DFT results

According to PET-MAD-S 1.6 (machine-learned potential), AlTaO$_4$ (space group C2/m, #12) (-2.25% uniaxial strain along [010]) has an average volume per atom of 12 Å³ per atom. In experiments on unstrained AlTaO4 (C2/m), the volume is 11.73 Å³/atom (diffraction).

At the DFT (LDA) level, Si6C5Ge (space group Cm) shows a theoretical VBM–CBM gap of 0.0 eV.

According to MACE-MPA-0 (machine-learned potential), Cu$_2$InGaO$_4$ (space group P$\bar{3}$m1, #164) (-1.2% biaxial strain in the (0001) plane) (remark: without LO-TO splitting) has a maximum zone-center phonon frequency (no LO-TO splitting) of 660 cm-1.

At the DFT-PBEsol level, PdCuIn (space group P3m1, #156) (on the lattice of NiCuIn) shows a theoretical VBM–CBM gap of 0.0 eV.

According to PET-OMat-S (machine-learned potential), Cu$_2$GaInSe$_4$ (space group I$\bar{4}$, #82) has an average volume per atom of 24 Å³ per atom.

At the DFT (LDA) level, Ag$_3$Cu$_3$Sn$_2$ (space group Pmm2, #25) shows a lowest zone-centre optic mode frequency (negative when imaginary) of 57.57 cm-1.

At the hybrid DFT (HSE06) level, ScAuGe (space group F$\bar{4}$3m, #216) shows a theoretical VBM–CBM gap of 0.5 eV.

According to DFT-PBEsol, a two-dimensional (2D) nanosheet of Sb$_2$SeTe$_2$ (remark: doubtful) has a conduction band minimum below the vacuum level of 4.7 eV.